Simulation summary

SrMoF6 (Fm-3m) by r2SCAN+rVV10 (remark: doubtful: the average over energy may be far from the value at the Fermi level itself, and can even change the other way) -> electronic density of states near the Fermi level (within about 0.4 eV) 0.518 states/eV per atom
CsNa2SbSe4 (I-42m), neutral Cs vacancy, 32-atom cell by TASK (remark: doubtful: the moment doesn't fit the electron count, so bands are partly filled on this k-mesh) -> total spin moment per cell 0.838 Bohr magnetons, highest spin moment of any atom 0.078 Bohr magnetons
4H-AgI (P63mc), sheet, 4 layers by DFT-r2SCAN -> VBM depth below vacuum 5.93 eV
trigonal Co7 Cu1 Ta3 Ti1 (P3m1), Ni_Co defect (next to 6 Co), 1 out of 21 by r2SCAN+rVV10 (remark: doubtful: it includes the strain energy of another functional's geometry) -> substitution energy E_sub -0.21 eV
rhombohedral cadmium sulfide (R3m), V_S (q = 0) defect (site 4 of 4), cell size N_atoms = 32 by DFT (LDA) -> calculated largest energy gap near the Fermi level 1.583 eV, calculated energy gap between occupied and unoccupied states 1.583 eV; vs observed: undoped CdS (wurtzite, P63mc): band gap 2.45 eV
titanite-type CaGe2O5 (C2/c), Zn_Ge defect (6-fold site), 1 out of 8 by DFT-r2SCAN -> calculated largest energy gap near the Fermi level 2.672 eV, calculated energy gap between occupied and unoccupied states 0.446 eV
β-NaFeO2-type magnesium silicon nitride, Pd_Si defect, 1 out of 8 by DD-r2SCANH -> calculated largest energy gap near the Fermi level 2.479 eV, calculated energy gap between occupied and unoccupied states 2.165 eV, total spin moment per cell 2 Bohr magnetons, highest spin moment of any atom 0.824 Bohr magnetons; vs observed: undoped MgSiN2 (wurtzite-type superstructure, orthorhombic, Pna21): band gap 5.6 eV (powder, X-ray absorption and emission spectroscopy)
tetragonal Hg3 N2 V12 Zn1 (I4mm) by SevenNet-0 (machine-learned potential) -> GH 43.96 GPa, E_Hill 121.1 GPa, highest zone-center phonon frequency of the computed cell 526.4 cm⁻¹, energy of mixing ΔE_mix (reference states: V6Zn2N and V6Hg2N, both in space group P4/mmm) -16.32 meV/atom, Poisson's ratio from the Hill-averaged bulk and shear moduli 0.378, polycrystalline longitudinal sound velocity 5.049 km/s
triclinic Al1 P1 Se2 Te2 (P1) by MACE-MPA-0 (machine-learned potential) -> average volume per atom 31.4 Å3/atom
Cd2Zn2Se3Te (C2), Ga substituting for Zn, 12.5% Ga by DFT-HSE06 -> calculated largest energy gap near the Fermi level 1.402 eV, calculated energy gap between occupied and unoccupied states 0.000 eV
Sr2PdCuAs2 (P-6m2) by r2SCAN+rVV10 (remark: doubtful) -> electronic density of states near the Fermi level (within about 0.4 eV) 0.259 states/eV per atom
trigonal sodium hexafluorotitanate (P-31m), Ti_Na (q = 0) defect, cell size N_atoms = 27 by r2SCAN+D3(BJ) (remark: doubtful: the run may have ended in a false, metastable or unconverged electronic or spin state) -> highest spin moment of any atom 0.904 Bohr magnetons